Computed values

At the PBEsol level, Zr₂TaNb₂N₅ (R3m) shows a calculated VBM–CBM gap of 0.00 eV.

According to PBE, Mg2ZnO3 (P-3m1) (+1.6% uniaxial strain along [1-100]) has a calculated VBM–CBM gap of 2.80 eV.

At the PBEsol level, AlBN2 (Cm) (+1% biaxial strain in the (001) plane) shows a calculated VBM–CBM gap of 2.17 eV.

According to PBE+rVV10L, CeNiSi₂ (Cmcm) ((001)-plane biaxial strain: -2%) has a calculated VBM–CBM gap of 0.00 eV. Measurements on unstrained CeNiSi2 (Cmcm) find a band gap of 0 eV (a metal, no gap).